Within r2SCAN, ThZn2 (P63/mmc) is found to have an average volume per atom of 21.5 Å³/atom. In the lab, ThZn2 (P6/mmm) shows a volume of 21.23 Å³/atom (diffraction).
Within r²SCAN+rVV10, La$_{3}$Sn (Pm-3m, no. 221) is found to have an average volume per atom of 31.4 Å³/atom. Experiment gives La3Sn (Pm-3m) a volume of 33.65 Å³/atom (diffraction).